Calculated properties

| compound | space group | measured | method | a [Å] |
|---|---|---|---|---|
| perovskite KZnF<sub>3</sub> | #221 | a = 4.054 Å | PBE0 | 4.076 |